Calculated properties

Within DFT-PBEsol, Na2BiPO6 (R-3, #148) (remark: doubtful) is found to have a directionally averaged hole effective mass (harmonic mean) of 4.326 m0. Within PBE+D3(BJ), 2H-WSe2 (-3% equibiaxial strain in (0001)) (remark: without LO-TO splitting) is found to have a highest-frequency Γ mode without LO–TO splitting of 312 cm⁻¹. Measurements on unstrained WSe2 (P63/mmc) find a highest zone-centre phonon of 310 cm⁻¹ (resonant Raman scattering). Co3Pt2Cu3Al8 (Pmm2, #25) was studied in vdW-DF-C09 (remark: doubtful: it includes the strain energy of another functional's geometry), where its enthalpy of formation equals -0.53 eV per atom. MgO (P42/mnm) was studied in LAK, where its cell volume per atom equals 12.4 Å^3/atom. Experiment gives MgO (Fm-3m) a volume of 9.35 Å³/atom (300 K, diffraction). Within DFT (LDA), GeSi4C (P3m1, #156) (+1% equibiaxial strain in (0001)) is found to have a DOS within ~0.2 eV of E_F of 0.121 states/eV per atom. Ba2FeNbO6 (P4/mmm) (+1.5% biaxial strain in the (001) plane) was studied in DFT-PBE, where its magnetic moment per atom equals 0.42 Bohr magnetons per atom. NbN (Fm-3m) was studied in rSCAN, where its DOS within ~0.2 eV of E_F equals 0.459 states/eV per atom and its mean carrier speed at the Fermi energy equals 8.829 10⁵ m/s. A 2D form of MoSe2 (uniaxially strained in-plane by +1.2%, normal to a shortest lattice vector) was studied in DFT-PBE, where its average electron effective mass equals 0.52 m0. KI (Pm-3m) was studied in PET-MAD-S 1.6 (machine-learned potential), where its arithmetic mean of the Voigt and Reuss shear moduli equals 7.97 GPa, its Young's modulus (Voigt–Reuss–Hill average) equals 20.26 GPa, its single-crystal elastic constant C11 equals 37.67 GPa, its single-crystal elastic constant C12 equals 3.29 GPa, its single-crystal elastic constant C44 equals 4.49 GPa and its ν_VRH equals 0.271. Experimentally, KI (Fm-3m) has a Young's modulus of 15 GPa (polycrystal, 298 K) and a Poisson's ratio of 0.265 (298.15 K). Experimentally, KI (rock salt, Fm-3m) has a shear modulus of 6.01 GPa (single crystal, 298 K, Hill average of single-crystal constants, ultrasonic pulse). Within rev-vdW-DF2, CdCl2-type MnCl2 (R-3m, #166) (in the CdCl2 lattice) is found to have an arithmetic mean of the Voigt and Reuss shear moduli of 8.04 GPa, a Young's modulus (Voigt–Reuss–Hill average) of 19.69 GPa, a single-crystal elastic constant C11 of 43.97 GPa, a single-crystal elastic constant C12 of 14.62 GPa, a single-crystal elastic constant C13 of 2.62 GPa and a single-crystal elastic constant C33 of 10.12 GPa. Within GFN1-xTB (tight binding), a 2D form of WSSe (uniaxially strained by +4% along a shortest lattice vector) (remark: doubtful) is found to have a directionally averaged hole effective mass (harmonic mean) of 0.710 m0. Within DFT-HSE06, BiSb (R3m) (remark: doubtful: the gap is so narrow that the bands may be crossed or inverted) is found to have a calculated bandgap energy of 0.11 eV. Within GFN1-xTB (tight binding), SnSi5 (Imm2) (at 1.5 GPa) is found to have a lowest zone-center optical phonon frequency (negative if imaginary) of 69.17 cm⁻¹. ordered In0.75Ga0.25Te0.25Se0.75 (Cm, #8) (+1% uniaxial strain parallel to [001]) was studied in PBE+D3(BJ), where its cell volume per atom equals 29.5 Å^3/atom. CdAs2 (I4_122, #98) (+2% equibiaxial strain in (001)) was studied in DFT-r2SCAN, where its cell volume per atom equals 26.1 Å^3/atom. Within PET-OMAD-S (machine-learned potential), Mg4NAsCl2 (I-4m2, #119) is found to have an enthalpy of formation of -1.00 eV per atom.